Simulation summary

crystal & space group & case & method & remark & result & lab value \\
\hline
hexagonal FeCo & P-6m2 & - & EAM (force field) & - & volume 11.3 Å³ per atom & FeCo (Pm-3m): volume = 11.66 Å³/atom (diffraction) \\
YAuGe & P63mc & (11-20) surface, 4.5 Å film & PBE & - & work function 4.06 eV & - \\
WSSe & - & sheet & MS2 & doubtful & ionization energy 5.24 eV & - \\
orthorhombic NbWMo2Se8 & Pmm2 & neutral molybdenum vacancy (V_Mo) (site 1 of 2), 24-atom cell & rev-vdW-DF2 & - & density of states within about 0.4 eV of the Fermi level 0.620 states/eV per atom & - \\
RhPd & P4/mmm & (110) surface, 5.8 Å film & PBEsol & - & density of states within about 0.2 eV of the Fermi level 1.945 states/eV per atom & - \\
trigonal MgZn5O6 & P31m & - & PBE & - & elastic Debye temperature 418.1 K & - \\
orthorhombic LaCeNi5Cu5 & Amm2 & - & optB88-vdW & - & computed band gap 0.00 eV & - \\
yttrium hypocarbide electride & - & (11-20) slab, 5.3 Å film & r2SCAN & - & surface energy 1.50 J/m² & - \\
monoclinic Ni3Sn2Sb2 & C2/m & - & LDA & - & formation energy -0.24 eV per atom & - \\
MnFe3Co4P4 & Pm & - & PBEsol & - & formation energy -0.67 eV per atom & - \\
trigonal InGaP2 & P3m1 & - & PBE & - & lattice constant a 4.053 Å; lattice constant c 19.92 Å & - \\
AuIn2 & Fm-3m & (110) surface, 4.6 Å film & PBEsol & - & computed band gap 0.00 eV & bulk AuIn2 (Fm-3m): band gap = 0 eV (a metal, no gap) \\
orthorhombic PbSnO2 & Imma & (110) slab, 7.9 Å film & PBE & - & ionization energy 4.58 eV & - \\
monoclinic Ti2ZrNbSi8 & Cm & arsenic replacing silicon (As_Si) (site 3 of 6), 1 in 32 & PBEsol & - & lattice constant a 7.126 Å; lattice constant b 7.188 Å; lattice constant c 7.136 Å; mean distance from the doped site to its 6 nearest neighbours 2.556 Å; change in volume per atom 0.533 % & - \\
BiSbI6 & P312 & - & LDA & - & bulk modulus 18 GPa & - \\
tetragonal LiCuIn2Te4 & I-4 & - & CHGNet 0.3.0 (machine-learned potential) & - & volume 32.4 Å³ per atom & - \\
Bi2Sb2Se3Te3 & - & 2D sheet & r2SCAN & - & electron affinity 4.59 eV & - \\
L21 Ni2MnSn & - & (110) slab, 4.3 Å film & PBE & - & magnetic moment 1.14 μB per atom & - \\
hexagonal diamond elemental silicon & - & (0001) slab, 15.8 Å film, hydrogen-capped & HSE06@PBE & - & electron affinity 3.58 eV & - \\
HfSn3Se8 & P-3m1 & sheet, 2 layers & HSE06@PBE & - & computed smallest direct gap 0.881 eV & - \\
hexagonal ZrTaN2 & P-6m2 & hafnium replacing zirconium (Hf_Zr), 1 in 9 & PBE & - & density of states within about 0.4 eV of the Fermi level 0.355 states/eV per atom & - \\
monoclinic TaMnGe4 & C2/m & (100) slab, 12.4 Å film & PBEsol & - & work function 4.59 eV & - \\
alpha-cristobalite silicon dioxide & - & boron replacing silicon (B_Si), 1 in 8 & PBEsol & - & computed widest gap near the Fermi level 5.399 eV; computed gap between filled and empty levels 0.140 eV & undoped SiO2 (phase not stated): band gap = 9.0 eV (indirect) \\
trigonal TaSiC2 & P3m1 & titanium replacing tantalum (Ti_Ta) (site 1 of 2), under +1.5% of biaxial strain in the (0001) plane (on the ordered crystal's own axes), 1 in 8 & PET-OMat-S (machine-learned potential) & - & substitution energy -0.70 eV & - \\